First-principles data

With r²SCAN, we obtain for Hf3AlC in Cmcm a V/N of 17.2 Å3/atom. Calculations on ordered Li2CdSi0.5Ge0.5O4 in Pm with GGA-PBEsol yield a V/N of 11.3 Å3/atom. With rSCAN, we obtain for α-cesium tin iodide in Pm-3m a V/N of 48.9 Å3/atom. Measurements on CsSnI3 (Pnma) find a volume of 43.59 Å³/atom (300 K, diffraction). With PET-OMat-S (machine-learned potential), we obtain for ordered Hf0.5Ti0.5NiSn in Pmn21 a V/N of 18.3 Å3/atom.